First-principles data

Crystal & Symmetry & Case & Method & Volume [Å³/atom] & expt. \\
\hline
InAl₃PAs₃ & Pmm2 & P = 2 GPa & DFT (LDA) & 22.3 & - \\
rock-salt ScS & Fm-3m & ε_[110] = +1.2%, uniaxial & PET-OMat-S (machine-learned potential) & 17.8 & unstrained ScS (Fm-3m): volume 17.23 Å³/atom (diffraction) \\
LuCo₂Ge₂ & I4/mmm & - & DFT-HSE06 & 15.0 & - \\
CoIn₄ & Pm-3m & - & PET-OMat-S (machine-learned potential) & 25.1 & - \\